| Compound | Symmetry | Case | experiment | Theory | Remark | Result |
|---|---|---|---|---|---|---|
| strontium chromium rhenium oxide (Sr2CrReO6) | Fm-3m | (111) plane strained biaxially by -3% | unstrained Sr2CrReO6 (Fm-3m): a = 7.815 Å (powder, X-ray diffraction) | DFT-PBE | doubtful | lattice constant a 7.785 Å; density 7.188 g/cm^3; mean nearest-neighbor separation 2.090 Å; shortest O–neighbor distance in the first coordination shell 1.935 Å; d_max from O to its first coordination shell 1.957 Å; lattice strain Δd/d_0 of the (111) planes 2.623 % |
| Ga3Al3P4As2 | Pmm2 | - | - | DFT-r2SCAN | doubtful: it includes the strain energy of another functional's geometry | formation energy from the elements -0.59 eV/atom |